Calculated properties

Mg2SiO4 (P-3m1) by PBEsol => C$_{44}$ 78.05 GPa, Poisson's ratio ν$_H$ in the Hill approximation 0.258, speed of sound (longitudinal, polycrystalline) 8.139 km/s, transverse elastic wave velocity in the polycrystal 4.647 km/s, Debye temperature from elastic constants 702.5 K; vs expt.: Mg2SiO4 (Pnma): Debye temperature 758 K (single crystal, from elastic constants, mean sound speed from measured single-crystal elastic constants); Mg2SiO4 (forsterite, Pnma): Poisson's ratio 0.242; Mg2SiO4 (olivine, Pnma): longitudinal speed of sound 8.593 km/s (single crystal, 298 K, Hill average from single-crystal elastic constants, ultrasonic pulse); Mg2SiO4 (α (olivine), Pnma): transverse speed of sound 5.01 km/s (polycrystal, 298 K, ultrasonic)
VGa$_4$O$_8$ (No. 12), Si incorporated on the Ga sublattice (4-fold site), 1 in 8 by PBEsol => total spin moment m$_s$ of the cell 3 μB, maximum local spin moment 1.173 μB